According to r²SCAN, a Bi-for-Se substitution (Bi(Se)) (next to 3 Sn) in a sheet of Sn3TeSe8 (site fraction 1/24) has an a-axis lattice constant of 7.753 Å, a vertical height h between the lowest and highest atoms of 3.548 Å, an average bond length at the dopant site (3 nearest neighbors) of 2.942 Å and a per-atom area change ΔA/A0 of 0.565 %.
In experiments on Sr2Mn2O5 (Pbam), the ordered moment is 3.44 μB (for Mn, 20 K, neutron powder diffraction). At the PBEsol0 level, Sr2Mn2O5 (Pbam) (remark: not the ground state) shows a theoretical largest energy gap near the Fermi level of 2.389 eV, a theoretical energy gap between occupied and unoccupied states of 2.389 eV and a maximum local spin moment of 3.352 μ_B.
At the r²SCAN level, a neutral Ga vacancy defect (Vac(Ga)) (site 3 of 4) in Ga7As2Sb5 (I-4m2) (28 atoms/cell) shows an average outward relaxation of the first-neighbor shell around the defect of -0.179 Å and a largest displacement magnitude among host-lattice atoms of 0.233 Å.
According to optB88-vdW, the (110) surface of Zr2MoAu (P4/mmm) (7.2 Å film) has a DOS within ~0.2 eV of EF of 1.049 states/eV per atom.
At the r2SCAN+D3(BJ)-ATM level, a Te-for-I substitution (Te(I)) (site 1 of 3) in Rb4CsI5 (Immm) (site fraction 1/15) shows a cell spin magnetic moment of 1 μ_B and a maximum local spin moment of 0.808 μ_B.
According to PET-OMAD-S (machine-learned potential), AlGa4PSb4 (R3m) has a lowest zone-centre optic mode frequency (negative when imaginary) of 32.15 1/cm.
According to MACE-MPA-0 (machine-learned potential), a neutral Y vacancy defect (Vac(Y)) (next to 3 Sc and 9 Y) in Sc2Y3 (R-3m) (in the yttrium-rich limit, using a cell of 35 atoms) has a defect formation enthalpy ΔHf of 1.59 eV.
According to MS1, the (11-20) facet of CsO3Br (R3m) (12.9 Å thick film) (remark: doubtful: it includes the strain energy of another functional's geometry) has a γ_surf of 0.15 J/m^2.
According to PBEsol, the (10-11) facet of Fe6Nb7 mu phase (4.2 Å thick film) has an E_vac − EF of 4.06 eV.
According to r²SCAN, the (110) surface of V3SiC (Cmcm) (8.6 Å film) has a DOS within ~0.2 eV of EF of 0.693 states/eV per atom.
At the HSE06 level, a Zn-for-Ga substitution (Zn(Ga)) in Al8Ga2V (P-1) (site fraction 1/6) shows a substitution energy E_sub of 0.05 eV.
At the HSE06 level, Na4PtO4 (I4/m) (remark: doubtful: a missing or small moment may come from starting with too little spin, or none) shows a theoretical band gap Eg of 0.79 eV.
At the LDA level, a nanosheet of MnSbTe (P3m1) (2-layer stack) (remark: doubtful) shows an E_vac − EF of 5.03 eV.
At the r²SCAN level, an Ir-for-Al substitution (Ir(Al)) in NiAs-type aluminum phosphide (4.17% Ir substitution) shows a DOS within ~0.4 eV of EF of 0.122 states/eV per atom.
At the PBEsol level, neutral Ti on the Ga site (Ti(Ga)) in GaTi3 (Pm-3n) (in the titanium-rich limit, using a cell of 32 atoms) shows a defect formation enthalpy ΔHf of 0.36 eV.
At the r²SCAN level, the (100) facet of TaCs3O4 (I-42m) (9.2 Å thick film) shows an E_vac − E_VBM of 4.58 eV.
At the SG4 level, a neutral Sb vacancy defect (Vac(Sb)) (site 2 of 2) in BaSb (P-62m) (in the barium-rich limit, using a cell of 36 atoms) (remark: doubtful: it includes the strain energy of another functional's geometry) shows a defect formation enthalpy ΔHf of -0.52 eV.
According to PBEsol, a neutral Ar interstitial defect (Ar(i)) in ZnSrB2O5 (C2) (27 atoms/cell) has a theoretical largest energy gap near the Fermi level of 3.614 eV and a theoretical energy gap between occupied and unoccupied states of 3.614 eV.
According to r²SCAN, an Au-for-Cu substitution (Au(Cu)) in 2H-CuYO2 (site fraction 1/8) has a substitution energy E_sub of 0.66 eV.
According to HISS+SOC, the (11-20) surface of PbSn2Se2Te (P3m1) (6.5 Å film) has a theoretical Eg^dir of 1.029 eV.
At the MS1 level, a Sn-for-Nb substitution (Sn(Nb)) in NbLaNaKO5 (P4/nmm) (site fraction 1/4) shows a cell spin magnetic moment of 1 μ_B and a maximum local spin moment of 0.108 μ_B.
At the HISS level, the (010) facet of Zn4HgSeTe4 (Cm) (4.3 Å thick film) shows a theoretical Eg^dir of 3.215 eV.
According to LDA, a neutral S vacancy defect (Vac(S)) (site 6 of 7) in Zr2Hf2S7Se (P3m1) (48 atoms/cell) (remark: doubtful: the moment doesn't fit the electron count, so bands are partly filled on this k-mesh) has a cell spin magnetic moment of 1.658 μ_B and a maximum local spin moment of 0.382 μ_B.
At the HSE06+D3 level, a sheet of InGaS2Se (Cmc21) (1 layer) shows an average distance from each atom to its closest neighbor of 2.354 Å, a vertical height h between the lowest and highest atoms of 7.372 Å, an a-axis lattice constant of 3.852 Å and a b of 6.221 Å.
At the r²SCAN level, the (0001) facet of HfGe2 (hafnium digermanide) (P6222) (21.0 Å thick film) shows a γ_surf of 1.68 J/m^2.
At the PBEsol level, a neutral Sc vacancy defect (Vac(Sc)) (5-fold site) in Sc7As2Te2 (Imm2) (33 atoms/cell) (remark: doubtful: the average over energy may be far from the value at the Fermi level itself, and can even change the other way) shows a DOS within ~0.4 eV of EF of 1.022 states/eV per atom.
At the PBEsol level, a Ti-for-Zr substitution (Ti(Zr)) in Bi2VZr3Hf3 (P31m) (site fraction 1/9) (remark: doubtful: the cells may differ in a second way, such as a distortion that only some of them made, so their differences needn't come from the stated change) shows a DOS within ~0.4 eV of EF of 0.800 states/eV per atom.
According to DD-RSH-CAM, Zn substituting for Al in Cu2AlBS4 (I-4) (1 in 4) (remark: doubtful: the moment doesn't fit the electron count, so bands are partly filled on this k-mesh) has a theoretical largest energy gap near the Fermi level of 3.148 eV, a theoretical energy gap between occupied and unoccupied states of 0.000 eV, a cell spin magnetic moment of 0.750 μ_B and a maximum local spin moment of 0.044 μ_B.
According to HSEsol, a (010) slab of PbInBa2P (approximately 10 Å thick, indexed in the unit cell of the ordered structure) (remark: doubtful: this k-mesh is coarse for a metal) has an E_vac − E_VBM of 3.45 eV.
According to r²SCAN, Cs6P2Se5S (Cm) has an alloy formation enthalpy from the R3m parent compounds Cs3PS3 and Cs3PSe3 of 0.843 meV atom⁻¹.
At the r²SCAN level, MoTa5 (P4/mmm) shows a DOS within ~0.4 eV of EF of 1.111 states/eV per atom.
At the GAM level, a (010) slab of Ni3AsS (ca. 13 Å thick, in the ordered crystal's own setting, outermost S sites occupied by O) shows an E_vac − EF of 4.78 eV.